Simulation summary

Q: What does WC give for Li<sub>2</sub>NaN (I-4m2) (remark: without LO-TO splitting)?
A: The top zone-centre optical mode is 693 cm⁻¹.

Q: What does DFT (PBEsol) give for GaAgSe<sub>2</sub> (P-4m2)?
A: The cell volume per atom is 24 Å^3/atom.
In experiments on GaAgSe2 (I-42d), the volume is 24.26 Å³/atom (diffraction).

Q: What does SCAN+rVV10 give for Ni<sub>3</sub>PtSr<sub>2</sub> (R-3m)?
A: The electronic density of states near the Fermi level (within about 0.2 eV) is 0.860 states/eV per atom.

Q: What does WC give for Au<sub>5</sub>ZrP (P4/mmm)?
A: The electronic density of states near the Fermi level (within about 0.2 eV) is 0.583 states/eV per atom.

Task: estimate the MACE-MPA-0 (machine-learned potential) result for Hf<sub>2</sub>OSe (R3m).
Answer: wavenumber of the lowest-lying optical phonon at the Brillouin zone centre (negative if imaginary) 86.34 cm⁻¹

Q: What does BEEF-vdW give for ZnCdRb<sub>2</sub>P<sub>2</sub> (P-6m2)?
A: The bulk elastic modulus is 29 GPa.

Q: What does DFT (r2SCAN) give for RuLa (P6<sub>3</sub>/mmc)?
A: The ρ<sub>calc</sub> is 7.811 g/cm^3, the mean nearest-neighbor separation is 2.758 Å, the cell parameter a is 4.933 Å, the lattice parameter c is 4.841 Å and the mean Ru-site bond distance (CN = 8) is 2.926 Å.

Task: estimate the HISS result for Co<sub>3</sub>Si (Pm-3m) (biaxially strained by -0.75% in the (111) plane).
Answer: net spin moment 1.2 Bohr magnetons per atom